DFT results

1. ZnSrO$_2$ (space group #33): r²SCAN calculated least direct gap 2.50 eV [observed: ZnSrO2 (Pnma): band gap 3.95 eV (nanostructure, optical absorption edge)]
2. GaRhTiMg (space group #216): r²SCAN mean electron mass 1.70 electron masses
3. Tl4PbTe3 (space group I4/mcm): r²SCAN+rVV10 mean electron mass 0.11 electron masses
4. CaLaNi4 (space group F-43m): r²SCAN (remark: metallic, and in good metals electrons carry most of the heat) bulk over shear modulus 2.97, longitudinal sound speed 4.53 km/s, transverse sound speed 2.19 km/s, mean sound speed 2.46 km/s, Debye temperature 293 K, minimum lattice thermal conductivity 0.79 W/(m K)
5. Co$_7$Fe (space group #65): r²SCAN log moment slope with log volume 0.42, hydrostatic bulk modulus 208 GPa
6. ScY$_3$Sb$_2$ (space group #71): r²SCAN+rVV10 absorption of a small sphere in water (400 to 700 nm) 14 μm²/μm³, absorption of a small sphere in water (700 to 1350 nm) 8.9 μm²/μm³
7. Y4AsS2 (space group C2/m): r²SCAN quadrupole coupling size (S) 2.14 MHz, highest NQR line (S) 1.07 MHz
8. MoTiP$_2$ (space group #44): r²SCAN energy of formation -0.98 eV per atom
9. Pt2Cu5Au2 (space group C2/m): r²SCAN volume 13.7 Å³ per atom
10. Zn$_3$Cu$_2$ (space group #164): r²SCAN volume 14.1 Å³ per atom
11. Cu$_2$Sr$_2$TeO$_6$Br$_2$ (space group #14): r²SCAN shear modulus 29.5 GPa, Young's modulus 75.3 GPa, Poisson ratio 0.27, density 4.93 g/cm³, hydrostatic bulk modulus 50.4 GPa, universal anisotropy index 1.2
12. GaCuTiZr (space group #216): r²SCAN plasma frequency 1.59 eV, rms Fermi velocity 2.03 ×10⁵ m/s, resistivity times mean free path 43.7 ×10⁻¹⁶ Ω m²